Calculated properties

According to r2SCAN+U, trigonal K3VP2O8 (#164) has a hole mass (in the ab plane) of 3.2 m_e.
According to r2SCAN+U, tetragonal FeOF (#92) has a field gradient Vzz (Fe) of 9.38 ×10²¹ V/m², a field gradient's asymmetry (Fe) of 0.70, a field gradient Vzz (O) of -5.83 ×10²¹ V/m², a field gradient's asymmetry (O) of 0.41, a quadrupole coupling size (O) of 3.61 MHz and a highest NQR line (O) of 1.05 MHz.
At the r²SCAN level, tetragonal Ga4InPd3Sr2 (#115) shows a unscreened plasma energy of free electrons of 4.73 eV, a least unscreened plasma energy over polarisations of 3.08 eV, a lowest plasmon of 12.14 eV, a plasmonic quality −ε1/ε2 at 633 nm of 0.93, a sunlight absorbed by an opaque piece of 31 % and a daylight through a 10 nm film of 36 %.
According to r²SCAN, tetragonal ZnNi2HfSb2 (#122) has a reflectance (450 nm) of 48 %, a reflectance (550 nm) of 49 %, a reflectance (633 nm) of 47 % and a reflectance (650 nm) of 48 %.
According to r²SCAN, hexagonal Al6Zn2Ni (#189) has a permittivity at 633 nm (ε1) of -20 and a permittivity at 633 nm (ε2) of 43.
At the r2SCAN+rVV10 level, tetragonal BiLa4Te3 (#139) shows a states at Fermi level with spin-orbit coupling of 0.58 per eV per atom.
At the r2SCAN+rVV10 level, monoclinic SnSr2GeTe4 (#10) shows an elastic constant (C44) of 39.7 GPa, an elastic constant (C55) of 39.6 GPa, an elastic constant (C66) of 27.3 GPa, an elastic constant (C15) of -16.9 GPa, an elastic constant (C25) of 17.1 GPa and an elastic constant (C35) of 0.0 GPa.
According to r²SCAN, orthorhombic Sn2CaO4 (#74) has a mean Bader charge (Ca) of 1.61 e, a mean Bader charge (Sn) of 1.93 e and a mean Bader charge (O) of -1.37 e.
According to r²SCAN, tetragonal In3Ni12V (#123) has a mean Bader charge (V) of 1.16 e, a mean Bader charge (Ni) of -0.23 e and a mean Bader charge (In) of 0.54 e.
According to r²SCAN, monoclinic W3Ti2As4 (#8) has a nearest neighbours (Ti–As) of 2.48 Å and a nearest neighbours (W–As) of 2.53 Å.
According to r²SCAN, monoclinic Sc5KS8 (#12) has a calculated least direct gap of 2.05 eV.
At the r²SCAN level, trigonal Ru3PtY2Ba6O18 (#156) shows an electron density of states mass of 5.2 m_e, an effective density of conduction states at 300 K of 2.9e+20 per cm³, a distance to the next conduction band of its spin of 0.16 eV, a hole mass of 9.5 m_e, a hole density of states mass of 5.7 m_e and an effective density of valence states at 300 K of 3.4e+20 per cm³.
At the r2SCAN+rVV10 level, orthorhombic Ba3Sb2O (#63) shows an energy above hull of 60 meV/atom, a cohesive energy of 4.25 eV/atom, a density of 5.51 g/cm³ and a formation energy with spin-orbit coupling of -1.729 eV/atom.
At the HSE level, CsAgMnSe2 (I-4m2) shows a calculated band gap of 2.5 eV.
According to r2SCAN+U+rVV10, triclinic Co2RbCsCl8 (#2) has an electron mass (at 4° from [10−1]) of 24 m_e.
According to r²SCAN, orthorhombic Rh5NiMg6 (#71) has an electrons per atom (filled shells, Ni 3d) of 9.1, a band centre from the Fermi level (filled shells, Ni 3d) of -1.18 eV, an electrons per atom (filled shells, Rh 4d) of 8.9 and a band centre from the Fermi level (filled shells, Rh 4d) of -1.80 eV.
At the r2SCAN+U+rVV10 level, NaPbCrCl6 (P-31c) shows a volume of 25 Å³ per atom.
At the r2SCAN + spin-orbit coupling level, trigonal CdMgPbF6 (#163) shows a valence spin splitting of 0.00 meV, a valence spin splitting coefficient α of 0.00 eV Å, a conduction spin splitting of 0.00 meV and a conduction spin splitting coefficient α of 0.00 eV Å.
According to r²SCAN, orthorhombic SnInY4N (#63) has a mean Bader charge (Y) of 1.62 e, a mean Bader charge (In) of -2.24 e, a mean Bader charge (Sn) of -2.22 e and a mean Bader charge (N) of -2.02 e.
At the r²SCAN level, monoclinic NiHf2GeSi (#12) shows a formation energy of -0.8 eV per atom.
According to r²SCAN, rhombohedral Sn2Au4AgBa (#166) has a resistivity times mean free path along worst axis of 186 ×10⁻¹⁶ Ω m².
At the r²SCAN level, orthorhombic MgAg2F4 (#65) shows a bulk over shear modulus of 3.76, a longitudinal sound speed of 4.05 km/s, a transverse sound speed of 1.80 km/s, a mean sound speed of 2.03 km/s, a Debye temperature of 240 K and a minimum lattice thermal conductivity of 0.68 W/(m K).
According to r²SCAN, MgRh2IrB (P4/mmm) has a nearest neighbours (Ir–B) of 2.04 Å, a nearest neighbours (Rh–B) of 2.04 Å and a nearest neighbours (Mg–Ir) of 2.88 Å.
At the r²SCAN level, Al (Fm-3m) shows an interband ε2 (3 eV) of 7.9 and an interband ε2 (5 eV) of 1.5.
According to r2SCAN+rVV10, triclinic C30H34Co2N4O8 (#2) has a magnetic moment of 0.0 μB per atom.
According to HSE, trigonal FeC2O6 (#147) has a calculated band gap of 0.0 eV.
According to r2SCAN+rVV10, cubic VPd3Se4 (#215) has a states at the Fermi level of 0.96 per eV per atom.
At the HSE level, shirokshinite (Mg2NaKSi4O10F2) shows a calculated band gap of 7.3 eV.
According to r2SCAN + spin-orbit coupling, Ruddlesden–Popper Nb2SrLi2O7 (#139) has a r2SCAN gap with the coupling of 2.04 eV.
At the r²SCAN level, tetragonal RaPtCm2O5 (#127) shows a hole mass (in the ab plane) of 6.7 m_e and a hole mass (along c) of 4.5 m_e.
At the r2SCAN+rVV10 level, C7H7N5O3 (P-1) shows a volume of 8 Å³ per atom. Measurements on it find a volume of 8.72 Å³/atom (295 K, diffraction).
According to r²SCAN, monoclinic SrAu2S4O16 (#15) has an electron density of states mass of 13 m_e, an effective density of conduction states at 300 K of 1.2e+21 per cm³, a distance to the next conduction band of 0.00 eV, a hole mass of 5.9 m_e, a hole density of states mass of 5.6 m_e and an effective density of valence states at 300 K of 3.3e+20 per cm³.